## ScRh₄Si₂ (Pnma)
r2SCAN results
density: 8.66 g/cm³
energy above competing phases: -55 meV/atom
cohesive energy: 6.05 eV/atom
states at Fermi level: 0.39 per eV per atom

## B19 MgCd
r2SCAN results
energy of the cheapest swap of two unlike atoms: 0.35 eV

## RhI3 (C2/m)
DD-RSH-CAM with spin-orbit coupling results
computed band gap: 1.86 eV
observed: optical gap = 1.2 eV (powder)

## (021) KGe₃AsP₂ surface (Pmc2₁)
r2SCAN+rVV10 results
remark: perhaps lowered by a distortion
surface energy: 0.60 J/m²

## (303̄1) YAgSn surface (P6̄2m)
r2SCAN results
surface energy: 1.17 J/m²

## Sr3EuO4 (Cmmm)
r2SCAN+rVV10 results
net magnetic moment: 0.88 μB per atom

## CrTe₅ (P2/m), scheme: MBD-FI, parts: layers
HSE06+TS (on r2SCAN+rVV10's structures) results
exfoliation energy in HSE06+TS: 23.01 meV/Å²

## (101̄) Ca₁₃Al₁₄ surface (C2/m)
r2SCAN results
work function: 2.71 eV

## (001) CuAg₅ surface (P4/mmm)
r2SCAN results
surface energy: 0.98 J/m²

## YPt3P (P4mm), (111) surface
r2SCAN results
remark: on the Pt side of (111), S next to Y, H to Pt
barrier to splitting adsorbed H2S in r2SCAN: 0.01 eV
transition-state energy for splitting H2S in r2SCAN: -0.752 eV

## anti-Ruddlesden-Popper Ca₄Sb₂O (I4/mmm)
r2SCAN+rVV10 results
computed band gap: 1.23 eV

## IrCuB (Fdd2), (010) surface
the study of adsorption in HSE06 (starting from r2SCAN's structures) results
adsorption energy of S by HSE06: -1.46 eV

## KMgAsO₄ (R3̄)
r2SCAN results
density: 3.22 g/cm³
energy above competing phases: -50 meV/atom
cohesive energy: 4.55 eV/atom

## LiAg (I4₁/amd)
r2SCAN results
formation energy: -0.15 eV per atom

## (114) Pd₄Au₃Zn surface (I4/mmm)
RPBE results
adsorption energy of whole H2S in RPBE: -0.36 eV

## Y2C2Te (C2/c), (31-1) surface
r2SCAN+rVV10 results
work function: 3.23 eV

## Rb₂Sn₃O₇ (Pnma)
r2SCAN+rVV10 results
formation energy: -1.93 eV per atom

## Ho₈Cr₇O₂₈(PO₄) (I222)
r2SCAN+U results
remark: 4f moments left out
net magnetic moment: 0.15 μB per atom

## Y₂CuGe₃ (Fmmm), Cd at infinite dilution
r2SCAN results
heat of solution of Cd: 0.86 eV
heat of solution of Cd at saturation: 0.86 eV
change of volume by one atom of Cd: 10.1 Å³

## Ag₂MgGeSe₄ (I4̄)
r2SCAN results
volume: 25.8 Å³ per atom

## (100) diarsenic triselenide surface (Pnma)
r2SCAN+rVV10 results
semilocal electron affinity: 4.25 eV
semilocal ionisation energy: 5.08 eV

## (111) Nb₄Ru surface (C2/m)
r2SCAN results
work function: 4.49 eV

## (101) gamma titanium monoaluminide surface
r2SCAN+rVV10 results
surface energy: 2.06 J/m²

## (001) Lu₂Fe₂P₂N surface (C2/m)
r2SCAN results
surface energy: 1.03 J/m²